Calculated properties

At the rVV10 level, t-sodium thiophosphate shows an atomic volume of 21.3 Å^3/atom. Measurements on it find a volume of 21.44 Å³/atom (300 K, diffraction).
At the r²SCAN level, iridium trisilicide (IrSi3) (space group P63mc) shows a cohesive energy (Ec) of 5.19 eV atom⁻¹.
According to r2SCAN with independent particles and HSE06's gap, where absorption reaches 1 per μm, Cu2ZnGeSe4 (space group I-4) (on the r2SCAN structure) has a theoretical optical band gap energy of 1.12 eV. Experimentally, Cu2ZnGeSe4 (I-4) has a band gap of 1.38 eV (powder, diffuse reflectance).
According to G0W0 from r2SCAN, demicheleite-(Cl) (bismuth sulfochloride) (space group Pnma) (on the r2SCAN+rVV10 structure) has a theoretical smallest direct gap of 2.91 eV. Experiment gives BiSCl (Pnma) a band gap of 1.9 eV (powder).
At the r2SCAN-L level, demicheleite-(Br) (bismuth sulfobromide) shows a ΔHf of -0.65 eV atom⁻¹. In the lab, BiSBr (Pnma) shows a formation enthalpy of -168.2 kJ/mol (powder, 298 K, decomposition pressure measurements).
At the RPBE level, phenakite-type FLiBe shows a lattice parameter a of 13.744 Å and a cell length c of 9.182 Å. In experiments on it, a = 13.29, c = 8.91 Å (diffraction).
According to rVV10, wurtzite beryllium oxide has a lattice parameter a of 2.720 Å and a cell length c of 4.421 Å. In the lab, it shows a = 2.698 Å.
According to HSE, alpha-bismuth niobate has a theoretical smallest direct gap of 4.53 eV. Experimentally, BiNbO4 (P-1) has an optical gap of 3.36 eV (at an unstated temperature, by diffuse reflectance, on a polycrystal).
According to RPBE, KAg2SbS4 (space group I-42m) has a ΔHf of -0.37 eV atom⁻¹.
According to r2SCAN0, Heusler Fe2MnSi has a ΔHf of 0.04 eV atom⁻¹.
At the RPA level, BaCrO4 (space group Pnma) (on the r2SCAN structure) shows a bulk modulus B0 of 55 GPa. When it is measured, the bulk modulus is 53 GPa (high-pressure X-ray diffraction in methanol-ethanol).
At the HSE06 with spin-orbit coupling level, chalcopyrite CuInS2 (space group I-42d) (on the r2SCAN structure) shows a theoretical band gap of 1.18 eV. As measured, it has a band gap of 1.5 eV (chalcopyrite).
At the BLYP level, platinum(II) sulfide (PtS) (space group P42/mmc) shows a ΔHf of -0.47 eV atom⁻¹. Measurements on it find a formation enthalpy of -81.6 kJ/mol (cooperite).
At the revPBE+D3 level, CsCl-type cesium iodide shows a static dielectric constant of 7.9. In the lab, it shows a static permittivity of 6.31.
According to RPBE, tetragonal CsAuBr3 perovskite (space group I4/mmm) has a lattice parameter a of 8.418 Å and a cell length c of 12.549 Å. When it is measured, a = 7.759, c = 11.308 Å (tetragonal distorted perovskite, powder X-ray diffraction).
According to LDA, B1 yttrium monosulfide has a lattice parameter a of 5.417 Å. As measured, YS (Fm-3m) has a = 5.489 Å (powder X-ray diffraction).